Compound & Space group & System & measured & Method & Result \\
\hline
ZrTa4C5 & C2/m & (100) surface, 13.7 Å film & - & PBEsol & surface formation energy 3.86 J/m2 \\
β-silver telluride(010) surface & - & 6.6 Å thick film & - & r2SCAN+D4 & calculated lowest direct bandgap 0.661 eV \\
titanium hydride & - & (111) film, film thickness ~8 Å & - & PBE & cell length a 3.125 Å; thickness d from the bottommost to the topmost atom 6.870 Å \\
Ba2HfZrO6 & P4/mmm & - & - & PBEsol & calculated maximum gap around the Fermi energy 3.214 eV; calculated electronic gap between occupied and empty levels 3.214 eV \\
HgCdS2(100) surface & Pca2_1 & 7.2 Å thick film & - & r²SCAN & E_vac − E_VBM 6.05 eV \\
Ge3Sn3Si2 & Cm & - & - & PBE & volume 28.9 A^3/atom \\
TaAlN2O & Cc & - & - & PBE & cell length a 9.955 Å; cell parameter along the b axis 6.105 Å; c 5.454 Å; density ρ 5.050 g cm⁻³; ⟨d_NN⟩ 1.838 Å; conventional-cell β 90.99 degrees \\
B2 ruthenium aluminide(110) surface & - & 8.5 Å thick film & - & PBEsol & surface formation energy 2.53 J/m2 \\
Cd2HgZn2S5 & R3m & - & - & LDA & m_e* 0.07 m_0 \\
FeSr2O4 & - & (001) film, roughly 12 angstroms thick, using the ordered phase's crystallographic axes, outermost strontium atoms replaced by lead & - & PBE & magnetic moment 0.47 μ_B/atom \\
SnSi2C3 & Imm2 & sheet, N = 2 layers & - & LDA & calculated bandgap energy 0.00 eV \\
Sb2Se2Te & Cm & - & Sb2Se2Te (R3m): volume 28.79 Å³/atom (diffraction) & LDA & volume 28.0 A^3/atom \\